Stillinger-Weber (force field) run on Hg8Se3STe4 in C2 finished: atomic volume = 30.4 Å³ per atom
DFT (r2SCAN) run on MgNa4Si2Se6 in C2 finished: atomic volume = 23.5 Å³ per atom
DFT (r2SCAN) run on Y4SeS2 in R-3m finished: atomic volume = 24.2 Å³ per atom
rev-vdW-DF2 run on TaS2H in R3m finished: atomic volume = 15.0 Å³ per atom
DFT-PBEsol run on ZnFrI3 in Cmc21 finished: atomic volume = 42.5 Å³ per atom
MACE-MPA-0 (machine-learned potential) run on Mo2VTi2 in R-3m finished: atomic volume = 15.6 Å³ per atom
MACE-MPA-0 (machine-learned potential) run on Y2Al3Si2 in C2/m finished: atomic volume = 19.1 Å³ per atom [expt.: volume 19.11 Å³/atom (293 K, diffraction)]
GFN1-xTB (tight binding) run on SnGeC4Si2 in I-4 finished: atomic volume = 11.9 Å³ per atom
DFT (r2SCAN) run on RbCsO in R3m (remark: doubtful: it relaxed to a cell whose proportions differ from the given one's by over 8%) finished: atomic volume = 31.6 Å³ per atom
DFT (r2SCAN) run on IrZrSi in Pnma finished: atomic volume = 16.0 Å³ per atom
HSE12s run on Sn2NiRuTa2 in I-42d finished: atomic volume = 18.4 Å³ per atom
DFT (r2SCAN) run on TiMn2Ga3 in Cmmm (remark: doubtful) finished: atomic volume = 14.6 Å³ per atom
PET-OMAD-S (machine-learned potential) run on LaY2In3Se6 in C2/m finished: atomic volume = 28.2 Å³ per atom
PET-MAD-S 1.6 (machine-learned potential) run on BaSbAs in P21/m finished: atomic volume = 32.7 Å³ per atom
MACE-MPA-0 (machine-learned potential) run on AgSnSb in F-43m finished: atomic volume = 27.3 Å³ per atom
DFT (r2SCAN) run on β-Ga2O3 finished: atomic volume = 10.6 Å³ per atom [expt.: volume 10.44 Å³/atom (273 K, diffraction)]
DFT-PBEsol run on Y3Sc7 in C2/m finished: atomic volume = 25.7 Å³ per atom
PET-OMat-S (machine-learned potential) run on TiZrAg2Y2S8 in C2/m finished: atomic volume = 23.1 Å³ per atom
r²SCAN+SOC run on RuNbC in P4/nmm finished: atomic volume = 12.3 Å³ per atom
SevenNet-l3i5 (machine-learned potential) run on GaAg3Mg4 in P4/mmm finished: atomic volume = 18.8 Å³ per atom
DFT (r2SCAN) run on PdNi2Fe2Mn2 in Imm2 (remark: doubtful) finished: atomic volume = 12.8 Å³ per atom
DFT-PBEsol run on Co4Ta2HfGe2Si2 in Immm finished: atomic volume = 13.3 Å³ per atom
DFT-PBEsol run on ScK3F6 in C2/m finished: atomic volume = 17.3 Å³ per atom
PBEsol+D3(BJ) run on Cd4TeS2Se in Cm finished: atomic volume = 27.3 Å³ per atom